First-principles data

Q: What does DD-r²SCANH with spin-orbit coupling give for tetragonal Ba3Sn2O7 (I4/mmm, no. 139)?
A: The computed band gap is 4.7 eV.

Task: estimate the DFT-r2SCAN result for tetragonal strontium titanium oxide.
Answer: computed band gap 2.3 eV
As measured, SrTiO3 (I4/mcm) has a band gap of 3.25 eV (perovskite, single crystal, 8 K, time-gated photoluminescence).

Q: What does DFT-HSE06 give for tetragonal ordered Mg0.5Hg0.25Zn0.25Se (I-42m, no. 121)?
A: The computed band gap is 2.1 eV.

Q: What does DFT-HSE06 give for orthorhombic Ag2SnTeSe2 (Cmc21, no. 36)?
A: The computed band gap is 0.8 eV.

Q: What does DFT-HSE06 give for monoclinic Y5GaSe5 (C2/m, no. 12)?
A: The computed band gap is 0.0 eV.

Task: estimate the HSE06+D3 result for CdGa2SnAs4 (I-42m).
Answer: computed band gap 0.8 eV

Q: What does HSE06+D3 give for orthorhombic PbGeS2 (Pmc21, no. 26)?
A: The computed band gap is 1.5 eV.

Task: estimate the DD-r²SCANH with spin-orbit coupling result for wolframite-type indium tantalate.
Answer: computed band gap 6.2 eV

Q: What does DFT-HSE06 give for rhombohedral MoF3 (molybdenum trifluoride) (R-3c, no. 167)?
A: The computed band gap is 4.0 eV.

Q: What does DFT-HSE06 give for monoclinic SbPO4 (antimony(III) phosphate) (P21/m, no. 11)?
A: The computed band gap is 5.5 eV.

Task: estimate the HSE06+D3 result for rhombohedral Bi3SbTe6 (R3m, no. 160).
Answer: computed band gap 0.5 eV

Q: What does DFT-r2SCAN give for rhombohedral BaBiO3 (R-3)?
A: The computed band gap is 0.4 eV.

Task: estimate the DFT-HSE06 result for M-fergusonite samarium niobate (remark: 4f levels left out).
Answer: computed band gap 5.2 eV
When SmNbO4 (C2/c) is measured, the band gap is 4.95 eV (monoclinic fergusonite, powder, UV-vis diffuse reflectance).

Task: estimate the DFT-HSE06 result for cubic Ba6NpO8 (Fm-3m, no. 225).
Answer: computed band gap 2.5 eV

Task: estimate the DFT-HSE06 result for monoclinic LiErO2 (remark: 4f levels left out).
Answer: computed band gap 5.8 eV

Q: What does DFT-HSE06 give for hexagonal K5CuAs2 (P63/mmc, no. 194)?
A: The computed band gap is 1.0 eV.